Computed values

compound	symmetry	system	functional	remark	calculated band gap [eV]	measured
orthorhombic In4Ga2As3Sb3	Amm2	6 GPa	DFT (PBEsol)	-	0.00	-
rhombohedral Mn2NiCuSb2	R3m	under uniaxial strain of -1.6% in the [0001] direction	DFT (PBEsol)	-	0.00	-
CoPdNi	P3m1	-2% biaxial strain in the (11-20) plane	DFT (PBE)	-	0.00	-
Mg3HgO4	Cmmm	-	PBE+D3(BJ)	-	0.84	-
orthorhombic KTlAl2F8	Cmmm	+2% equibiaxial strain in (001), other strain components zero	revPBE	-	5.35	-
tetragonal In2GaPAs2	I-4m2	-	HSE06+D3(BJ)	-	0.66	-
rock salt BaSe	Fm-3m	0.5 GPa	HSE06@PBE	-	2.79	BaSe (Fm-3m) at ambient pressure: band gap = 3.7 eV
cubic Sn3PbSe4	Pm-3m	-	B3PW91	-	0.00	-
tetragonal Mo2Co3Ni3	P4mm	lattice parameters set to Fe2Co3Ni3 values	SCAN	-	0.00	-
MgCd2S3	P63mc	+2% biaxial strain in the (10-10) plane, other dimensions held	HSE06@PBE	-	2.39	-
trigonal ordered SnS0.5Se1.5	P3m1	-	GW (G0W0@PBE)	-	0.99	-
orthorhombic Pb2Ti2P3F3	Pmmm	-	DFT (PBE)	-	0.00	-
WMoSe2S2	P-6m2	-	rev-vdW-DF2	-	0.58	WMoSe2S2 (alloy, P63/mmc): optical gap = 1.74 eV (nanostructure, UV-Vis absorbance)
monoclinic InTe	C2/m	-	HSE06@PBE	doubtful: the step to a band edge, which was taken from another method's bands, may not hold here	0.47	InTe (tetragonal TlSe-type, I4/mcm): band gap = 0.4 eV (77 K, scanning tunnelling spectroscopy)
triclinic CaC2	P-1	initial structure: P-1, variant 1	WC	-	1.37	-
Y3Pt2Ga9	Immm	+0.5% biaxial strain in the (100) plane	DFT (PBE)	-	0.00	-
orthorhombic Li2PdO2	Immm	under uniaxial strain of -2.25% in the [010] direction	PBE0@PBE	-	3.83	-
orthorhombic Sb2S3	Pnma	under uniaxial strain of +1.5% in the [010] direction	r²SCAN+D3(BJ)	-	1.46	unstrained Sb2S3 (orthorhombic stibnite, Pnma): band gap = 1.7 eV (single crystal, optical absorption)
wolframite-type ScTaO4	-	-	hybrid DFT (HSE06)	-	5.80	-
cubic ordered In0.75Ga0.25P	P-43m	-	PBE0@PBE	-	1.92	In0.75Ga0.25P (P63mc): band gap = 1.6 eV (nanostructure, 10 K, photoluminescence assigned to band-to-band emission)
trigonal Ga3N2P	P3m1	-3% equibiaxial strain in (0001), other strain components zero	DFT (PBEsol)	-	0.00	-
hexagonal Pb2Ag2CTe	P-6m2	-	DFT (PBE)	-	0.00	-
orthorhombic YScGaN3	Imm2	-	AM05	-	0.80	-
cubic Cu2O	Pn-3m	+1.5% (001) biaxial strain	GW (G0W0@LDA)	-	1.33	unstrained Cu2O (Pn-3m): band gap = 2.17 eV
trigonal HgZn2O3	P3m1	-	DFT-LDA	-	0.00	-
tetragonal Cu2TlSe2	I4/mmm	+2.4% equibiaxial strain in (100), other strain components zero	r²SCAN+rVV10	-	0.00	-
trigonal TiSSe	P3m1	lattice parameters set to HfSSe values	rev-vdW-DF2	-	0.19	-
rhombohedral ordered Cs0.5Rb0.5H	R-3m	-	HSE06@PBE	-	3.38	-
In2AuCl3	P-3m1	at 3 GPa	DFT (PBE)	-	1.00	-
tetragonal ReMoO6	P4212	-1% (100) biaxial strain	DFT (PBEsol)	-	0.00	-
cubic Mo6PtAl	Pm-3	under uniaxial strain of +2% in the [001] direction, other dimensions fixed	DFT (PBE)	-	0.00	-
trigonal SiC	P3m1	under uniaxial strain of +1% in the [0001] direction	RPBE	-	1.77	unstrained SiC (4H, P63mc): band gap = 3.3 eV (indirect)